{"compound": "PdPt3Se8", "space_group": "R-3", "method": "r2SCAN meta-GGA", "remark": "doubtful: it includes the strain energy of another functional's geometry", "energy of mixing from PdSe2 and PtSe2 in the Pa-3 structure [meV/atom]": 5.291}
{"compound": "rhombohedral Sb₂SeTe₂", "space_group": "R3m", "system": "titanium on the antimony site (next to 3 Se and 3 Te), 1 in 14", "method": "rev-vdW-DF2", "net spin moment of the cell [μB]": 0.926, "largest spin moment on one atom [μB]": 0.535}
{"compound": "trigonal MgHg₂S₂Se", "space_group": "P3m1", "method": "MACE-MPA-0 (machine-learned potential)", "volume [Å³/atom]": 27}
{"compound": "tetragonal Cd₂PbO₄", "space_group": "I4/mmm", "method": "GGA-PBE", "density of states within about 0.4 eV of the Fermi level [states/eV per atom]": 0.084}
{"compound": "orthorhombic RuSeTe", "space_group": "Pmn2₁", "method": "rSCAN", "calculated band gap [eV]": 0.7}
{"compound": "altaite (PbTe)", "system": "bismuth on the tellurium site, 1 in 16", "method": "GGA-PBE", "remark": "doubtful", "net spin moment of the cell [μB]": 0.006, "largest spin moment on one atom [μB]": 0.001}
{"compound": "orthorhombic KSi₃P₃", "space_group": "Pnma", "method": "PBE0@PBE", "calculated band gap [eV]": 2.3}
{"compound": "monoclinic Ga₄TeSe₂S", "space_group": "P2/m", "system": "ultrathin sheet, 1 layer", "method": "HSE06@PBE", "calculated band gap [eV]": 2.2}
{"compound": "monoclinic Ge₂Sb₂Te₅", "space_group": "Cm", "method": "HSEsol", "calculated band gap [eV]": 0.0, "observed": "Ge2Sb2Te5 (hexagonal): optical gap = 0.5 eV (indirect, r = 2, approximate, Tauc plot)"}
{"compound": "monoclinic HfO2", "space_group": "P21/c", "method": "HSE06@PBE", "calculated smallest direct gap [eV]": 5.970, "observed": "smallest direct gap = 5.61 eV (monoclinic, powder, 300 K, diffuse reflectance)"}
{"compound": "monoclinic ScNbP₂Br₂", "space_group": "Pm", "system": "ultrathin sheet, 2 layers", "method": "PBE+D3(BJ)", "remark": "doubtful", "ionization potential [eV]": 5.7}
{"compound": "(001)-oriented orthorhombic WGeSi surface", "space_group": "Cmcm", "system": "11.6 Å film", "method": "GGA-PBE", "remark": "doubtful", "density of states within about 0.2 eV of the Fermi level [states/eV per atom]": 0.577}
{"compound": "CuAu-ordered GaAlN₂", "system": "neutral gallium vacancy, 32-atom cell, from the pure elements", "method": "GGA-PBEsol", "formation energy [eV]": 7.6}
{"compound": "pyrite-type SiP₂", "method": "MS2", "density of states within about 0.4 eV of the Fermi level [states/eV per atom]": 0.081}
{"compound": "monoclinic NiNbO₄", "space_group": "P2/c", "method": "MACE-MPA-0 (machine-learned potential)", "volume [Å³/atom]": 11}
{"compound": "hexagonal LaNi₄Al", "space_group": "P6̄m2", "method": "GGA-PBEsol", "lattice constant a [Å]": 5.118, "lattice constant c [Å]": 3.825, "density [g/cm³]": 7.669, "mean distance to the nearest neighbour [Å]": 2.499, "mean distance from Al to its 6 nearest neighbours [Å]": 2.432}